Calculated properties

r2SCAN meta-GGA run on calcium iridium phosphide Ca4Ir8P7 in #11 finished: cell volume per atom = 17 Å3/atom; vs measured: volume = 16.81 Å³/atom (diffraction)
r2SCAN meta-GGA run on zirconium titanium antimonide ZrTiSb in #62 finished: cell volume per atom = 21 Å3/atom
r2SCAN meta-GGA run on intermetallic HfZrAl in #194 finished: cell volume per atom = 20 Å3/atom
r2SCAN meta-GGA run on ScRhCuSn in F-43m finished: cell volume per atom = 16 Å3/atom
r2SCAN meta-GGA run on intermetallic Fe5Rh2Pt5 in #12 finished: cell volume per atom = 14 Å3/atom
r2SCAN meta-GGA run on intermetallic SrAl2Sn2 in #164 finished: cell volume per atom = 28 Å3/atom
r2SCAN+rVV10 run on cesium silver titanium selenide Cs2Ag2TiSe4 in #21 finished: cell volume per atom = 30 Å3/atom
r2SCAN+U run on BaNi(CO3)2 in #148 finished: cell volume per atom = 12 Å3/atom
r2SCAN meta-GGA run on CoPtZn2 in P4/mmm finished: cell volume per atom = 13 Å3/atom
r2SCAN meta-GGA run on intermetallic PtCuZn in #156 finished: cell volume per atom = 13 Å3/atom
r2SCAN meta-GGA run on intermetallic MgTa4Rh5 in #123 finished: cell volume per atom = 16 Å3/atom
r2SCAN meta-GGA run on intermetallic La2Fe2In in #71 finished: cell volume per atom = 24 Å3/atom
r2SCAN meta-GGA run on intermetallic MnCo5 in #12 finished: cell volume per atom = 11 Å3/atom
r2SCAN+U+rVV10 run on mercury manganese iodide HgMn3I8 in #166 finished: cell volume per atom = 35 Å3/atom
r2SCAN meta-GGA run on Mg2PtGa6 in C2/m finished: cell volume per atom = 17 Å3/atom
r2SCAN+rVV10 run on Al(SH)Se in #8 finished: cell volume per atom = 20 Å3/atom